First-principles data

PBE+D3(BJ) predicts that Lu2ZnS4 in Fd-3m (remark: doubtful: it includes the strain energy of another functional's geometry) has an E$_{form}$ of -1.8 eV/atom. LDA predicts that 2H-niobium disulfide has a density of states within about 0.2 eV of the Fermi energy of 0.923 states/eV per atom. PBE+rVV10L predicts that Ba2TaZrO6 in P4/mmm has a density of states within about 0.2 eV of the Fermi energy of 0.195 states/eV per atom. PBEsol predicts that tetragonal CSi$_{9}$ in I$\bar{4}$ has a hole conductivity effective mass (directional harmonic mean) of 0.351 mₑ, a G$_{Hill}$ of 72.19 GPa, a VRH Young's modulus of 177.5 GPa, an elastic modulus C$_{11}$ of 190.3 GPa and an elastic modulus C$_{12}$ of 60.34 GPa. When Ni2Si (orthorhombic, Pnma) is measured, the formation enthalpy is -34.1 kcal/mol (298 K). r²SCAN gives cubic Ni$_{2}$Si (dinickel silicide) in Fm$\bar{3}$m an E$_{form}$ of -0.4 eV/atom. r²SCAN predicts that tetragonal Sn$_{2}$Cu$_{2}$La in P4/nmm (+3% [001] uniaxial strain) has an average lateral strain of -0.994 %. PBE+D3(BJ) gives trigonal VInTe$_{3}$ in P3m1 a theoretical band gap E$_{g}$ of 0.0 eV. PBE+U gives orthorhombic MnNa$_{2}$RbO$_{3}$ in Pnma a highest spin magnetic moment among all atomic sites of 3.900 Bohr magnetons. GLLB-SC predicts that cubic cesium lead bromide in Pm$\bar{3}$m (+1.6% strain along [111], no Poisson relaxation) has a CBM effective mass of 0.26 mₑ. In experiments on Bi2Te3 (R-3m), the density is 7.74 g/cm³ (tellurobismuthite) and a = 4.376, c = 30.39 Å (trigonal). PBE+D3(BJ) predicts that rhombohedral Bi$_{2}$Te$_{3}$ (bismuth telluride) in R$\bar{3}$m has a D$_{calc}$ of 7.904 g cm⁻³, a ⟨d$_{NN}$⟩ of 3.104 Å, an a of 4.387 Å, a c of 30.28 Å and a mean Bi-site bond distance (CN = 6) of 3.155 Å. PET-OMat-S+D3(BJ) (machine-learned potential) predicts that monoclinic Lu$_{2}$PCl$_{2}$Br in P2/m has an atomic volume of 30 Å³/atom. GW (G0W0 from PBEsol) predicts that cubic potassium niobate (ε$_{biax}$ = +2.25% in the (001) plane, all other strains zero) has a theoretical E$_{g}$ (direct) of 3.117 eV. PBEsol predicts that FeGeSi in Ima2 (spins alternating (001) planes) has an a of 4.793 Å, a lattice parameter b of 5.685 Å, a c of 5.677 Å, a D$_{calc}$ of 6.723 g cm⁻³ and a ⟨d$_{NN}$⟩ of 2.427 Å. When NiSi (Pnma) is measured, the volume is 12.09 Å³/atom (diffraction). LDA gives orthorhombic NiSi (nickel monosilicide) in Pmmn an atomic volume of 11 Å³/atom. HSE06 gives a sheet of SnSSe (remark: doubtful) a conduction band minimum below the vacuum level of 4.9 eV. LDA predicts that Sn3Zn2O5 in I4/mmm has an atomic volume of 15 Å³/atom.